Calculated properties

[r2SCAN+rVV10] Al₂As₂CdO₂Zn (P2₁): hole effective mass (harmonic mean over directions) = 0.628 m0, mixing enthalpy with respect to Pca21 ZnAlAsO and Pca21 CdAlAsO = -4.930 meV/atom
[DFT-r2SCAN] Zn2GaAl2 (P-3m1): mass density = 4.849 g/cm^3, avg. NN distance r_NN = 2.600 Å, unit-cell parameter a = 4.180 Å, lattice parameter c = 5.757 Å, mean Zn-site bond distance (CN = 11) = 2.844 Å
[DFT-HSE06] B1 yttrium nitride, [001] axis strained uniaxially by +3%: calculated smallest direct gap = 1.532 eV, elastic strain energy = 10.67 meV/atom, uniaxial stress (tension positive) = 7.429 GPa [expt.: unstrained YN (Fm-3m): smallest direct gap = 1.45 eV (powder, optical absorption edge)]
[GW (G₀W₀@HSE06)] kesterite Ag₂SnTe₄Zn, under biaxial strain of +2.25% in the (001) plane, other dimensions fixed: calculated smallest direct gap = 0.890 eV
[optPBE-vdW] CaAgSCl (R3m): m_e* = 0.36 m0
[DFT (LDA)] InNiRuSc (F4̄3m): enthalpy of formation = -0.40 eV atom⁻¹
[DFT-r2SCAN] AgHf₄N₂Sn (P6̄m2): basal-plane ρ_e-ph at 300 K = 21.36 μΩ cm, ρ_c (phonon-limited, 300 K) = 230.3 μΩ cm, dimensionless electron–phonon coupling λ_el-ph = 0.304, electronic mean free path at T = 300 K = 7.480 nm
[DFT-PBEsol] CCa₂I₂N₂ (C2/m): bulk elastic modulus = 16 GPa